AgGaO2 (P4/mmm) by MACE-MPA-0 (machine-learned potential) (remark: doubtful: it includes the strain energy of another functional's geometry) => formation energy -0.8 eV atom⁻¹
HfSiO₄ (Cmmm) by HSE06@PBE => calculated minimum vertical band gap 3.707 eV
15R-ZnS (R3m), at 12 GPa by DFT (LDA) => calculated band gap 2.6 eV [observed: ZnS (zinc-blende, F-43m) at ambient pressure: band gap = 3.67 eV (298 K, direct, optical absorption)]
InGaAl2As2Sb2 (Pm), +2.4% biaxial strain in the (001) plane, other dimensions held by HSE03 (remark: doubtful: the step to a band edge, which was taken from another method's bands, may not hold here) => calculated band gap 0.0 eV
Ta3Nb3Pb2 (R32), +2.4% biaxial strain in the (0001) plane, other dimensions held by DFT-PBEsol => density of states N(E) averaged over approximately EF ± 0.2 eV 1.066 states/eV per atom
L12 Pt3Fe (Pm-3m) by DFT (LDA) (remark: not the ground state) => density of states N(E) averaged over approximately EF ± 0.2 eV 1.262 states/eV per atom, avg. Fermi velocity vF 2.884 10⁵ m/s, electron spin polarization in an energy window around EF -37.66 %, maximum site-projected spin moment 3.140 μ_B [observed: ordered moment = 3.3 μB (for Fe, neutron diffraction)]
GeSi₄C (P3m1) by GFN1-xTB (tight binding) => lowest optical phonon frequency at Γ (imaginary shown as negative) 74.53 cm⁻¹
CuInO2 (P4mm), at 8 GPa by DFT-PBE => a-axis lattice constant 3.930 Å, c-axis length 2.997 Å, theoretical density 7.548 g cm⁻³, mean nearest-neighbour distance 2.091 Å, distance from copper to the closest atom in its first coordination shell 1.965 Å, longest Cu bond length in the first coordination shell 1.965 Å
2H-AlN by revPBE+D3(BJ) => electron effective mass m* 0.33 m₀
SbTaS₄ (Cm), at 4.5 GPa by r2SCAN+rVV10 => density of states N(E) averaged over approximately EF ± 0.2 eV 0.222 states/eV per atom
ordered WS₁.₇₅Se₀.₂₅ (P3m1), uniaxially strained by +2.4% along [11̄00] by PET-OMat-S+D3(BJ) (machine-learned potential) => mean atomic volume 18 Å3/atom
AsFeNi₂O₆ (R3) by DFT-PBE => theoretical density 5.838 g cm⁻³, mean nearest-neighbour distance 1.923 Å, a-axis lattice constant 4.964 Å, c-axis length 13.76 Å
PbSrZr₂O₆ (Pmm2) by MACE-MPA-0+D3(BJ) (machine-learned potential) (remark: without LO-TO splitting) => top zone-centre optical mode 742 cm⁻¹
TiHf2NbO8 (P2), +1.5% uniaxial strain along [010], other dimensions held by vdW-DF-cx (remark: doubtful: the average over energy may be far from the value at the Fermi level itself, and can even change the other way) => density of states N(E) averaged over approximately EF ± 0.4 eV 0.330 states/eV per atom, electron spin polarization in an energy window around EF 53.29 %
FeSe, two-dimensional (2D) nanosheet by DFT (LDA) (remark: doubtful) => vacuum work function 4.5 eV
Au₂CuSn (P6̄m2) by DFT-PBE => density of states N(E) averaged over approximately EF ± 0.2 eV 0.346 states/eV per atom, avg. Fermi velocity vF 9.334 10⁵ m/s